Computed values

corundum-type V₂O₃ (R3̄c) by r2SCAN meta-GGA => lattice constant a 4.981 Å, lattice constant c 14.04 Å, density 4.950 g/cm³, mean distance to the nearest neighbour 1.974 Å, shortest distance from V to its first shell of neighbours 1.974 Å, longest distance from V to its first shell of neighbours 2.068 Å [measured: a = 4.952, c = 14.005 Å (corundum, 298 K), density = 4.87 g/cm³ (293 K)]
VNbO₅ (P4/nmm) by r²SCAN+D3(BJ) => lattice constant a 6.767 Å, lattice constant c 4.001 Å, density 4.057 g/cm³, mean distance to the nearest neighbour 1.779 Å, shortest distance from V to its first shell of neighbours 1.609 Å, longest distance from V to its first shell of neighbours 1.609 Å
Rb₂NbBr₄I₂ (I4/mmm) by r2SCAN meta-GGA => lattice constant a 7.665 Å, lattice constant c 11.18 Å, density 4.235 g/cm³, mean distance to the nearest neighbour 2.905 Å
α-PbO₂ (Pbcn), -0.8% strain applied along the [001] axis by r2SCAN meta-GGA => lattice constant a 5.080 Å, lattice constant b 5.959 Å, lattice constant c 5.445 Å, density 9.639 g/cm³, mean distance to the nearest neighbour 2.139 Å, shortest distance from O to its first shell of neighbours 2.139 Å [measured: PbO2 (Pbcn): a = 4.947, b = 5.951, c = 5.497 Å (diffraction, on the paper's own axes); unstrained PbO2 (α, Pbcn): density = 9530 kg/m³, or 9.53 g/cm³]
W₂Mo₂CrN₅ (P3m1), under an applied pressure of 10 GPa by r2SCAN meta-GGA => lattice constant a 2.813 Å, lattice constant c 27.90 Å, density 11.84 g/cm³, mean distance to the nearest neighbour 2.122 Å, shortest distance from N to its first shell of neighbours 2.047 Å, longest distance from N to its first shell of neighbours 2.201 Å
MgHg₃S₂Se₂ (Fmm2) by DFT (PBEsol) => lattice constant a 8.421 Å, lattice constant b 8.424 Å, lattice constant c 11.92 Å, density 6.664 g/cm³, mean distance to the nearest neighbour 2.525 Å
Nb₃W₄Mo (I4/mmm), under an applied pressure of 5 GPa by r2SCAN meta-GGA => lattice constant a 4.508 Å, lattice constant c 25.57 Å, density 14.19 g/cm³, mean distance to the nearest neighbour 2.756 Å, shortest distance from Nb to its first shell of neighbours 2.746 Å, longest distance from Nb to its first shell of neighbours 2.782 Å
CrNi7 (Fm-3m) by DFT (PBEsol) => lattice constant a 6.967 Å, density 9.093 g/cm³, mean distance to the nearest neighbour 2.463 Å
TiNi₆Zn (P6̄m2) by DFT (PBEsol) => lattice constant a 5.038 Å, lattice constant c 4.044 Å, density 8.694 g/cm³, mean distance to the nearest neighbour 2.477 Å
ZrSe2 (R-3m) by HSE06+D3 => lattice constant a 3.779 Å, lattice constant c 19.44 Å, density 5.163 g/cm³, mean distance to the nearest neighbour 2.683 Å [measured: ZrSe2 (hexagonal, P-3m1): density = 5.48 g/cm³]
Cd3Zn2Se3Te2 (R3m), at 4 GPa by r2SCAN meta-GGA => lattice constant a 3.936 Å, lattice constant c 49.32 Å, density 7.230 g/cm³, mean distance to the nearest neighbour 2.772 Å
VSe₂ (P3̄m1), treated as non-magnetic by rev-vdW-DF2 => lattice constant a 3.321 Å, lattice constant c 6.150 Å, density 5.904 g/cm³, mean distance to the nearest neighbour 2.481 Å [measured: VSe2 (1T trigonal, P-3m1): a = 3.356, c = 6.104 Å (powder X-ray diffraction)]